First-principles data

vanadium monoxide (R-3m, no. 166), -1% [0001] uniaxial strain; PBEsol+U; net magnetization: 0.00 μB/atom
H2NiO2 (P-3m1, no. 164); LDA+U; net magnetization: 0.40 μB/atom
Ca3CrReSe7 (I4mm, no. 107); GGA-PBE; net magnetization: 0.31 μB/atom
AuFeHf2F11 (C2/m, no. 12); PBE+U; net magnetization: 0.27 μB/atom
VPtSe4 (C2/m, no. 12), (100) in-plane biaxial strain of -2.4%, no out-of-plane cell relaxation; RPBE; net magnetization: 0.20 μB/atom
cubic perovskite strontium ferrate(IV), ferromagnetic; revTPSS; net magnetization: 0.69 μB/atom [measured: SrFeO3 (Pm-3m): saturation moment per atom 0.7 μB (in a saturating field, 4 K, pulsed-field magnetization along [111])]
Fe2Au3Ni3 (Pmmm, no. 47); LDA; net magnetization: 0.98 μB/atom
Ni6Au6Ga3Al (P-6m2); GGA-PBE; net magnetization: 0.00 μB/atom
Li2Mn3GaO8 (P2/c, no. 13); PBE+U; net magnetization: 0.71 μB/atom
ordered K0.5Rb0.5MnF3 (Fm-3m, no. 225), biaxially strained by +2.25% in the (001) plane; GGA-PBE; net magnetization: 0.00 μB/atom
VSnS4 (P3m1, no. 156), ferromagnetic; LDA; net magnetization: 0.17 μB/atom
bismuth ferrite (R3m, no. 160), external pressure of 8 GPa; r²SCAN; net magnetization: 0.75 μB/atom [measured: BiFeO3 (perovskite): saturation moment per atom 0.01 μB (in a saturating field, 5 K, weak ferromagnetism of canted antiferromagnet, epitaxial film, SQUID magnetometry)]
CaMnBi2 (P4/nmm, no. 129); r²SCAN (remark: not the ground state); net magnetization: 1.09 μB/atom
Na5Mn2Ni5O12 (C2, no. 5); r²SCAN; net magnetization: 0.62 μB/atom
MnBi2SnO6 (Cm, no. 8); LDA; net magnetization: 0.46 μB/atom
Sr2RuNbO6 (I4/m, no. 87), (001) in-plane biaxial strain of +1.6%, no out-of-plane cell relaxation; GGA-PBEsol; net magnetization: 0.10 μB/atom
hcp Ni (P63/mmc), +1.5% biaxial strain in the (0001) plane; GGA-PBEsol; net magnetization: 0.64 μB/atom [measured: unstrained Ni (Fm-3m): saturation moment per atom 0.6 μB (bulk value)]
Li2MnV3O8 (R3m, no. 160), -1% [0001] uniaxial strain; GGA-PBE; net magnetization: 0.57 μB/atom
B2 HfCo; GGA-PBEsol (remark: not the ground state; doubtful); net magnetization: 0.20 μB/atom
SrLuNi4O7 (Cmc2_1, no. 36); PBE+U; net magnetization: 0.08 μB/atom
FeCo3B2 (Fmm2, no. 42); GGA-PBE; net magnetization: 0.89 μB/atom
CrMnPGe (P3m1, no. 156); GGA-PBE (remark: not the ground state); net magnetization: 0.58 μB/atom
MnB2O4 (C2/c, no. 15); PBE+U; net magnetization: 0.00 μB/atom
SrEu3O4 (Pm-3m, no. 221), with the lattice vectors of BaEu3O4; GGA-PBE; net magnetization: 2.62 μB/atom
SrCaHfRuO6 (F-43m, no. 216); r²SCAN; net magnetization: 0.20 μB/atom
MnFeSb (P-62m, no. 189), with the lattice vectors of MnFeAs; GGA-PBEsol; net magnetization: 1.35 μB/atom
Ba2CoB6O12 (R-3, no. 148); GGA-PBE; net magnetization: 0.14 μB/atom
CoZnO2 (R-3m, no. 166), input structure in space group C2/m; LDA; net magnetization: 0.75 μB/atom
VSSe, sheet, with the lattice vectors of MoSSe; LDA; net magnetization: 0.14 μB/atom
TiBiFe2O6 (R3, no. 146); SCAN; net magnetization: 0.00 μB/atom
MnFe3B4 (Pm, no. 6), (001) in-plane biaxial strain of +2%, no out-of-plane cell relaxation; r²SCAN; net magnetization: 1.03 μB/atom
Ag5NiF8 (R-3m); r²SCAN; net magnetization: 0.21 μB/atom